{"formula": "Th3Bi2 intermetallic", "sg": "I4/mmm", "xc": "r2SCAN+rVV10", "formation energy [eV per atom]": -0.59}
{"formula": "BaCu2SnSe4", "sg": "Ama2", "measured": "volume = 26.37 Å³/atom (298 K, diffraction)", "xc": "HSEsol", "cell volume per atom [Å3/atom]": 25.8}
{"formula": "nickel manganese selenide (NiMnSe2)", "sg": "R3m", "xc": "r2SCAN", "formation energy [eV per atom]": -0.52}
{"formula": "delafossite LaCuO2", "measured": "volume = 18.10 Å³/atom (diffraction)", "xc": "r2SCAN+D4", "cell volume per atom [Å3/atom]": 18.0}
{"formula": "thorium oxyfluoride (ThOF2)", "sg": "I4_1/amd", "measured": "ThOF2 (phase not stated): formation enthalpy = -1665.2 kJ/mol, or -4.3147 eV/atom (298 K)", "xc": "r2SCAN+rVV10", "formation energy [eV per atom]": -4.34}
{"formula": "Au3Tl2In", "sg": "P63/mmc", "xc": "r2SCAN", "mass density [g cm⁻³]": 13.75, "cohesion energy [eV per atom]": 2.86, "DOS at E_F [per eV per atom]": 0.293}
{"formula": "CaFe11O16", "sg": "Pm", "xc": "r2SCAN+U", "maximum on-site magnetic moment [μB]": 3.99, "magnetisation μ_0M [T]": 0.96, "FM stabilisation energy against the most favourable competing order [meV per magnetic atom]": -108}
{"formula": "LiScPN3", "sg": "Cc", "xc": "HSE06", "cell volume per atom [Å3/atom]": 11.0}
{"formula": "calcium tin fluoride (CaSnF6)", "sg": "R-3", "xc": "r2SCAN", "shear modulus μ [GPa]": 12.8, "tensile modulus [GPa]": 23}
{"formula": "LiSbS2", "sg": "R-3m", "xc": "rev-vdW-DF2", "formation energy [eV per atom]": -0.73}
{"formula": "lutetium yttrium chloride (LuYCl6)", "sg": "R3", "xc": "HSE06", "calculated band-gap energy [eV]": 6.13}
{"formula": "Y(BH4)Br2", "sg": "Imm2", "xc": "G0W0 with the Bethe-Salpeter equation (from r2SCAN)", "remark": "estimated for the indirect exciton, with the direct one at 5.11 eV", "calculated optical gap E_opt from G_0W_0 plus the Bethe-Salpeter equation [eV]": 4.89}